DFT results

crystal	symmetry	case	expt.	functional	remark	result
monoclinic lanthanum tantalate	-	-	volume 13.58 Å³/atom (diffraction)	PBEsol	-	volume 13.4 Å³/atom
CuV2O6 (copper metavanadate)	P-1	-	-	HSE06	-	volume 13.1 Å³/atom
Al3Te2Se2	C2/m	on the lattice of Sc3Te2Se2	-	r2SCAN	-	elastic Debye temperature 229.7 K
Co3N (tricobalt nitride)	P6_322	-1% biaxial strain in the (11-20) plane	-	HSE06	-	net magnetic moment 1.00 μB/atom
Fe4CoSn2	R-3m	at 12 GPa	-	SCAN+rVV10	-	density of states within about 0.2 eV of the Fermi level 0.471 states/eV per atom; spin polarisation near the Fermi level -27.83 %; largest spin moment on one atom 2.728 μB
ZrV2WN2	Pmma	-	-	PET-MAD-S 1.6 (machine-learned potential)	-	energy relative to the P4mm order -50.03 meV/atom
Ti5ZnCd2	I4/mmm	-	-	PET-OMAD-S (machine-learned potential)	-	elastic constant C44 72.19 GPa; Poisson's ratio (Hill average) 0.286; longitudinal speed of sound in a polycrystal 5.079 km/s; transverse speed of sound in a polycrystal 2.778 km/s; elastic Debye temperature 361.3 K
BeCdZnSe3	Imm2	-3.6% uniaxial strain along [010]	-	DD-r2SCANH	-	theoretical smallest direct gap 2.550 eV
CdMg5Te6	P3m1	-	-	r2SCAN	-	density 4.072 g/cm³; mean distance to the nearest neighbour 2.800 Å; lattice constant a 4.582 Å; lattice constant c 22.42 Å; mean distance from the Mg site to its 4 nearest neighbours 2.799 Å
Ta2O5 (tantalum pentoxide)	C2/m	-	-	r2SCAN	doubtful: it relaxed to a cell whose proportions differ from the given one's by over 8%	hole mass (harmonic mean over directions) 1.270 m_e
CFN	Imm2	-	-	mTASK	-	theoretical smallest direct gap 9.064 eV
RhCo3Ag2	Amm2	-	-	r2SCAN+rVV10	-	net magnetic moment 1.13 μB/atom
Hf6CoS2	P-62m	-	-	r2SCAN	-	density 12.52 g/cm³; mean distance to the nearest neighbour 2.661 Å; lattice constant a 7.253 Å; lattice constant c 3.476 Å; mean distance from the S site to its 9 nearest neighbours 2.785 Å
La3RhPd2Ga3	P-62m	-	-	PET-OMAD-S (machine-learned potential)	-	bulk modulus 83 GPa
C10H7F2N3O	P-1	at 0.5 GPa	-	HSE03	-	theoretical smallest direct gap 4.144 eV
RhSn2	Pnma	+5.4% shear strain between [001] and [100]	-	LDA	-	density of states within about 0.4 eV of the Fermi level 0.486 states/eV per atom